Calculated properties

Task: estimate the MACE-MPA-0+D3(BJ) (machine-learned potential) result for WS<sub>2</sub> (P6<sub>3</sub>/mmc) (uniaxial [11-20] strain of +1.2%).
Answer: mean atomic volume 18.1 Å3/atom
Experimentally, unstrained WS2 (P63/mmc) has a volume of 17.68 Å³/atom (diffraction).